DFT results

crystal  space group  system  theory  remark  result  expt.
Be4GeTe5  P3m1, #156  -  r2SCAN+rVV10  -  V/N 24 Å^3/atom  -
ScHfB4  Pmma  spin-orbit: if heavy  Ziman's formula (on r2SCAN's electron-phonon coupling, with PBEsol's spin-orbit correction)  -  relative increase in electron-phonon resistivity with temperature at 300 K in r²SCAN (spin-orbit correction included, if any) 0.542 % per K  -
rock-salt nickel oxide  -  temperature: 300, grain: 20  HSE06 hybrid DFT  without scattering by spins  lattice thermal conductivity along the most conductive direction at 300 K from the Boltzmann transport equation with HSE06 39.87 W/(m K); HSE06-BTE average κ_lat at 300 K with no isotope scattering 41.31 W/(m K); a-axis lattice thermal conductivity at 300 K (BTE, HSE06) 39.87 W/(m K); κ_ph,b (300 K, HSE06 BTE) 39.87 W/(m K); HSE06 κ_ph(300 K) along the crystallographic c axis from the Peierls–Boltzmann equation 39.87 W/(m K)  thermal conductivity 45 W/(m K) (298 K), thermal conductivity 30 W/(m K) (300 K)
Sn4Si2TeSeS6  P1, #1  -  r2SCAN+rVV10  -  V/N 26 Å^3/atom  -
Ta2V4O9  P-1, #2  -  r2SCAN+U  -  mass per unit volume 7.03 g/cm³; energy above the convex hull of competing phases 23 meV/atom  -
CoGa3  P4_2/mnm, #136  -  r2SCAN, for the best-conducting or the mean polarisation  above a zero of ε1 at 0.30 eV that is too damped to count  lowest plasmon energy (best-conducting or mean polarization) 14.71 eV  -
LiCo3Ni4Si14  Immm, #71  (100) surface plane, no spin  r2SCAN meta-GGA  -  electron work function 4.5 eV  -
Y4NiRh2Pd  R-3m  -  DFT (PBEsol)  -  V/N 20 Å^3/atom  -
Ta2VRe2  Cmcm, #63  -  the Boltzmann equation for a metal (r2SCAN, scaled by Ziman's formula, with PBEsol's spin-orbit correction)  -  phonon-limited resistivity at 77 K from the Ziman formula (r2SCAN, including any spin-orbit correction) 0.67 uOhm cm  -
HfVO3  Pnma, #62  -  Boltzmann equation in r2SCAN+U  without scattering by spins  lattice thermal conductivity anisotropy κ_max/κ_min at 300 K (r2SCAN+U, BTE) 2.67; lattice thermal conductivity along the least conductive direction at 300 K (BTE, r2SCAN+U) 2.74 W/(m K); isotropically averaged lattice contribution to the thermal conductivity at 300 K (DFT+U, r2SCAN functional) 5.30 W/(m K)  -
LiCu2Sn  Pmmn, #59  (101) surface plane  r2SCAN meta-GGA  -  surface energy γ 0.8 J m⁻²  -
TlSbO2  C2/c, #15  -  r2SCAN+rVV10  -  rigidity modulus 17 GPa; modulus of elasticity 42 GPa  -
LiSc2F7  I-4m2, #119  -  r2SCAN meta-GGA  -  calculated E_g (direct) 6.70 eV  -
Tl4TiSnO6  Pmn2_1, #31  -  r2SCAN+U  -  formation energy from the elements -1.7 eV per atom  -
SrMg30NiO32  P4/mmm, #123  -  r2SCAN+U  -  rigidity modulus 125 GPa; modulus of elasticity 299 GPa  -
ThAsH  P-6m2, #187  temperature: 300  r2SCAN meta-GGA  -  max. principal κ_L (300 K, BTE, r2SCAN) 26.17 W/(m K); isotopically pure average lattice thermal conductivity at 300 K (r2SCAN, BTE) 24.71 W/(m K); 4ph scattering rate Γ_4ph normalised by the total rate for heat-carrying modes at 300 K (BTE with r2SCAN force constants) 7.1 %; κ-weighted median phonon MFP (r2SCAN, BTE, 300 K) 94.4 nm; κ_lat along the a axis at 300 K from the phonon Boltzmann equation in r2SCAN 26.17 W/(m K); κ_ph(300 K) parallel to b from the Peierls–Boltzmann equation at the r²SCAN level 26.17 W/(m K)  -
CsRbAgIn3Te6  C2/c  -  r2SCAN meta-GGA  -  V/N 40 Å^3/atom  -
Pd3Pt5Se8  Pmmm, #47  -  HSE06 hybrid DFT  -  net magnetization 0.0 μ_B/atom  -
Ta4NbRe3  P4/mmm, #123  -  DFT (PBEsol)  -  net magnetization 0.0 μ_B/atom  -
MgZn2N2  P-3m1, #164  -  r2SCAN meta-GGA  -  V/N 11 Å^3/atom  -
Mg2Ti5N7  C2/m, #12  -  r2SCAN meta-GGA  -  V/N 10 Å^3/atom  -
Nd4Zn12PbSnGe4  Pm, #6  -  r2SCAN, quasi-harmonic to first order  -  mean linear thermal expansion coefficient at 300 K from r2SCAN 19.6 10⁻⁶/K; r2SCAN-calculated mean Grüneisen constant at 300 K 2.23; α_V B_T (300 K, r²SCAN) 4.53 MPa/K  -
Sr2AgCu2V3O12  I4_1/a, #88  temperature: 400  r2SCAN+U  -  4-phonon to total scattering rate ratio τ_4ph⁻¹/τ_tot⁻¹ for heat-carrying modes (phonon BTE, r2SCAN+U, 400 K) 20.2 %; Λ_50 (r2SCAN+U phonon BTE, 400 K) 2.4 nm  -
CuCd2AlTe4  I-42m  -  r2SCAN+rVV10  -  net magnetization 0.0 μ_B/atom  -